Compound & Symmetry & Case & experiment & Theory & Remark & Result \\
\hline
beta-Bi$_{2}$Pd & - & neutral Bi vacancy, 27-atom cell & - & r2SCAN+D3(BJ) & - & mean radial shift ⟨Δr⟩ of the defect's first neighbours (negative if inward) 0.093 Å; largest displacement magnitude among host-lattice atoms 0.202 Å \\
orthorhombic caesium lead bromide & - & - & - & revPBE & doubtful: it includes the strain energy of another functional's geometry & E$_{f}$ -1.34 eV/atom \\
gold(111) surface & Fm$\bar{3}$m & 9.5 Å film & bulk Au (Fm-3m): band gap = 0 eV (a metal, no gap) & DFT (PBE) & - & theoretical energy gap 0.00 eV \\
germanium(IV) selenide(110) surface & I$\bar{4}$2d & 8.6 Å film & - & HSE06@PBE & - & electron affinity (EA) 4.36 eV \\
YGaO3 & R32 & - & - & MACE-MPA-0+D3(BJ) (machine-learned potential) & - & elastic stiffness c44 59.11 GPa; highest Γ-point phonon frequency of the simulation cell 615.0 cm^-1; ν$_{VRH}$ 0.333; aggregate compressional wave velocity V$_{P}$ 6.675 km/s; aggregate shear-wave velocity V$_{S}$ 3.339 km/s; Debye temperature (elastic) 483.7 K \\
PbSi$_{3}$CGe$_{3}$(010) surface & Cm & 7.7 Å film & - & DFT-LDA & - & work function 4.07 eV \\
Ti$_{2}$VS$_{4}$Se$_{2}$ & P3m1 & Sb replacing Se (site 2 of 2), 1 in 8 & - & r2SCAN+D3(BJ) & - & density of states N(E) averaged over approximately E$_{F}$ ± 0.4 eV 0.359 states/eV per atom; spin polarisation in the vicinity of the Fermi level 34.09 %; cell spin magnetic moment 4.163 μ_B; max. atomic spin moment m$_{s}$ 1.180 μ_B \\
Zn$_{2}$PBr & R3m & sheet, 3 layers & - & PBE+D3(BJ) & - & average nearest-neighbor distance 2.363 Å; z$_{max}$ − z$_{min}$ of the atomic positions 17.24 Å; average spacing between adjacent layers 6.802 Å \\
alpha-cadmium(II) sulfate(100) surface & - & 13.0 Å film & - & SevenNet-0 (machine-learned potential) & - & surface energy per unit area 0.30 J/m^2 \\
Pd$_{2}$GeSi & Pmn2$_{1}$ & - & - & SevenNet-l3i5 (machine-learned potential) & without LO-TO splitting & highest optical phonon frequency at Γ 326 cm^-1 \\
Sc3In4GaBAl3N12 & P3 & - & - & r2SCAN+rVV10 & - & theoretical largest spacing between adjacent energy levels near the Fermi level 1.662 eV; theoretical gap between the highest occupied and lowest unoccupied levels 1.662 eV \\
tantalum disilicide & I4/mmm & - & - & DFT-LDA & - & density of states N(E) averaged over approximately E$_{F}$ ± 0.2 eV 0.287 states/eV per atom \\